Calculated properties

the RPA on the volume (on r2SCAN's orbitals) predicts that MgCdS2 (P-4m2) has a V_RPA of 23.65 Å³ per atom.
r2SCAN gives Sc₄TiCo₅ (No. 123) a volume of 15 Å³ per atom.
HSE06 predicts that InGa₃O₆ (No. 2) has a theoretical electronic band gap of 3.8 eV. Experimentally, In0.5Ga1.5O3 (alloy, monoclinic beta-Ga2O3 type (dominant), C2/m) has a band gap of 4.55 eV (film).
r2SCAN predicts that BaY₂Si₂O₇F₂ (No. 2) has a magnetization M of 0.0 μB/atom.
r2SCAN+rVV10 gives the Cu₂Al₂Te₃Se (101) surface (No. 5) a surface energy γ of 0.6 J m⁻².
HSE06+D3 gives BCl3 (P63/m) a theoretical electronic band gap of 6.0 eV.
r2SCAN predicts that Mo₃Si₄ (No. 139) has an incompressibility of 227 GPa.
AFQMC on the volume (with the RPA's size correction) predicts that BaMg₂Sb₂ (No. 164) has an AFQMC bulk modulus of 41.4 GPa, a V_0 (AFQMC) of 31.78 Å³ per atom and an AFQMC volume correction of -2.4 %. Experimentally, BaMg2Sb2 (P-3m1) has a volume of 31.92 Å³/atom (diffraction).